Compound, Space group, Method, Remark, Cell volume per atom [Å³ per atom], experiment
YC2, C2/m, hybrid DFT (HSE06), -, 13, YC2 (I4/mmm): volume = 13.95 Å³/atom (diffraction)
Sc4Pd4Cu4Ga2AlIn, I-42m, DFT (PBEsol), -, 15, -
CrCoAl, I4mm, MACE-MPA-0 (machine-learned potential), doubtful: it relaxed to a cell whose proportions differ from the given one's by over 8%, 12, -
La2Co2NiPt, Imm2, DFT (r2SCAN), -, 20, -